Computed values

When rhombohedral BiAl(BO3)2 in R-3c, no. 167 is calculated with DFT (r2SCAN), the elastic shear modulus is 60 GPa and the Young's modulus is 162 GPa.

We ran DFT (r2SCAN) on Sr3SiO5 in P4/ncc and found that its mean atomic volume is 14.5 A^3/atom. Experimentally, Sr3SiO5 (P4/ncc) has a volume of 14.32 Å³/atom (diffraction).

When hexagonal ordered WSe0.5S1.5 in P63/mmc, no. 194 is calculated with hybrid DFT (HSE06), the calculated minimum direct band gap is 1.98 eV and the calculated band gap including spin-orbit coupling is 1.43 eV.

When orthorhombic Fe2W2MoO12 (iron tungsten molybdenum oxide) in Pbcn, no. 60 (element: O, face: (0 1 0)) is calculated with r2SCAN+U, the E_f(V_O) at the surface is 2.99 eV.

When the (010) face of orthorhombic ordered Ga2Sn0.875Ge0.125O5 in Pmm2, no. 25 is calculated with DFT (r2SCAN), the surface formation energy is 1.09 J/m².

When BaSb2Te4 in P63mc (temperature: 300, doping: 20) is calculated with r2SCAN with spin-orbit coupling, the electron conductivity effective mass m*_c (n = 10²⁰ cm⁻³, T = 300 K) is 0.62 m_0, the maximum n-type power factor at room temperature (τ = 10 fs) is 2.1 μW/(cm K²), the doping-optimised n-type power factor along the most favourable axis at room temperature for a 10 fs scattering time is 3.1 μW/(cm K²), the hole conductivity effective mass m*_c (p = 10²⁰ cm⁻³, T = 300 K) is 1.09 m_0, the power factor S²σ at optimal hole doping at room temperature for a relaxation time of 10 fs is 3.2 μW/(cm K²) and the maximum p-type power factor along the best axis at room temperature (τ = 10 fs) is 4.5 μW/(cm K²).

We ran the study of a defect (r2SCAN+rVV10, against HSE06's band edges) on a phosphorus dopant on a sulfur site in rhombohedral As4S3 in R3m, no. 160 and found that its defect formation energy at mid-gap under the most favorable growth conditions is 1.23 eV.

We ran DFT (r2SCAN) on orthorhombic AcNiRu intermetallic in Imma, no. 74 (remark: the magnetic order is undecided) and found that its maximum atomic magnetic moment μ_max is 0.15 μB, its spontaneous magnetization is 0.03 T, its spin polarization ratio at the Fermi energy (absolute value) is 14 % and its energy advantage of parallel spin alignment over the best alternative arrangement is 2 meV per magnetic atom.

When orthorhombic WAl4Si2 (tungsten aluminum silicide) in Cmcm, no. 63 is calculated with DFT-PBEsol, the ΔH_f is 0.00 eV atom⁻¹.

When tetragonal Ru3Nb4O14 (ruthenium niobium oxide) in P42/mnm, no. 136 is calculated with DFT (r2SCAN), the ρ is 6.29 g/cc, the E_hull (compound itself excluded from the hull) is 43 meV per atom, the E_coh is 6.24 eV atom⁻¹ and the N(E_F) is 0.22 per eV per atom.

We ran DFT (r2SCAN) on trigonal Zn2Sc3In5Sn2O18 in P3, no. 143 and found that its magnetization M is 0.00 Bohr magnetons per atom.

We ran hybrid DFT (HSE06) on triclinic LiYMo6Se8 (lithium yttrium molybdenum selenide) in P1, no. 1 and found that its calculated electronic band gap is 1.55 eV.

We ran hybrid DFT (HSE06) on monoclinic Rb3TlCu2Nb2O2Te6 in P21, no. 4 and found that its calculated electronic band gap is 1.94 eV.

When triclinic Ca7Ge9O24 in P1, no. 1 is calculated with G0W0 with spin-orbit coupling, the calculated electronic band gap is 3.56 eV.

When monoclinic La2CuNiO6 (lanthanum copper nickel oxide) in C2/m, no. 12 is calculated with DFT (r2SCAN), the ΔH_f is -2.38 eV atom⁻¹.

When monoclinic Y6RhSe5 (yttrium rhodium selenide) in C2/m, no. 12 is calculated with DFT (r2SCAN), the elastic shear modulus is 41 GPa and the Young's modulus is 101 GPa.